Calculated properties

[r²SCAN] YTaO4 in P-4m2 (remark: doubtful): electron effective mass = 0.74 m₀
[GGA-PBEsol] BaSr3Si4N8 in Cm: electron effective mass = 0.42 m₀
[LDA] MnFe3 in P4/mmm, (110) biaxial strain, ε_∥ = +2%, ε_⊥ = 0: theoretical electronic band gap = 0.00 eV
[GGA-PBEsol] RuMoNiSi6 in I4mm, under an applied pressure of 4.5 GPa: cell volume per atom = 14.0 A^3/atom
[GGA-PBE] tetragonal WSi2 in I4/mmm: average DOS within approximately ±0.2 eV of the Fermi level = 0.084 states/eV per atom
[SevenNet-l3i5 (machine-learned potential)] Li2TaNbS6 in R-3: wavenumber of the lowest-lying optical phonon at the Brillouin zone centre (negative if imaginary) = -79.95 cm^-1
[SevenNet-0 (machine-learned potential)] GaAlBAs3 in P3m1, (0001) biaxial strain, ε_∥ = +1.6%, ε_⊥ = 0: strain energy = 4.798 meV/atom, average in-plane stress (tensile positive) = 2.321 GPa
[GGA-PBE] FeSi-type RuSi: theoretical min. direct gap = 0.322 eV [expt.: band gap = 0.26 eV (electrical transport)]
[Stillinger-Weber (force field)] CdZnSSe in P3m1, at 6 GPa (remark: without LO-TO splitting): top zone-centre optical mode = 458 cm^-1
[MACE-MPA-0+D3(BJ) (machine-learned potential)] GaAl3N4 in Cm: cell volume per atom = 10.7 A^3/atom
[LDA] InGaS2 in P-3m1: theoretical electronic band gap = 0.77 eV
[GGA-PBEsol] α-Si3N4 in P31c, +0.8% uniaxial strain along [0001]: a-axis length = 7.759 Å, unit-cell edge length c = 5.680 Å, ρ = 3.146 g cm⁻³, average nearest-neighbor distance = 1.735 Å, shortest N–neighbor distance in the first coordination shell = 1.730 Å, longest N bond length in the first coordination shell = 1.757 Å [expt.: unstrained Si3N4 (P31c): a = 7.752, c = 5.619 Å; unstrained Si3N4 (α, P31c): density = 3.2 g/cm³ (300 K)]